DFT results

rock salt barium oxide (space group No. 225) | r2SCAN with independent particles and HSE06's gap, where absorption reaches 1 per μm | threshold energy hν for an absorption coefficient of 1 per micron: 3.56 eV
Pt₂ZnO₃ (space group No. 119) | DFT-r2SCAN | ΔE_f: -0.79 eV per atom
Ti₆PdSr₁₈Ge₂O₃₆ (space group No. 69) | DFT-r2SCAN (remark: without LO-TO splitting) | highest-frequency Γ mode without LO–TO splitting: 815 cm⁻¹
GaZnTa₄C(111) slab (space group No. 216) | DFT-r2SCAN | E_surf: 2.31 J m-2
SiP (silicon phosphide) (space group No. 12) | G0W0 from r2SCAN | smallest direct quasiparticle gap from G0W0 on top of r2SCAN: 1.79 eV | minimum direct gap minus fundamental gap from G0W0 on top of r2SCAN: 0.75 eV [measured: SiP (Cmc21): band gap = 1.71 eV]
W₃Ti (space group No. 225) | Eliashberg theory (on r2SCAN's linear response, with PBEsol's spin-orbit correction) | Sommerfeld constant from r2SCAN with any spin-orbit coupling correction included: 10.48 mJ/(mol K²) | r2SCAN superconducting critical temperature from the anisotropic Eliashberg equations with any spin–orbit coupling (SOC) correction applied: 0.2 K | dimensionless e-ph coupling constant: 0.37 | T_c from the isotropic Eliashberg equations using r2SCAN with any SOC correction applied: 0.2 K | defect-free London length λ_L calculated with r2SCAN, including the spin-orbit correction if any: 32 nm | clean-limit coherence length (r2SCAN, with any SOC correction): 3858 nm
Sn₂PbPoTe₂ (space group No. 62) | r2SCAN+rVV10 | magnetization M: 0.00 μ_B/atom
L12 ZrIr3 (space group Pm-3m) | r2SCAN+rVV10 | magnetization M: 0.00 μ_B/atom